Crystal & Symmetry & System & Theory & Result & observed \\
\hline
hexagonal CaCoAuAl9 & P-6m2, #187 & neutral Vac_Al (2-fold site), 24-atom cell, from the pure elements & PBEsol & formation enthalpy 0.76 eV & - \\
TiSe & P63/mmc & - & SevenNet-0 (machine-learned potential) & mean atomic volume 17.3 Å³/atom & volume 17.06 Å³/atom (diffraction) \\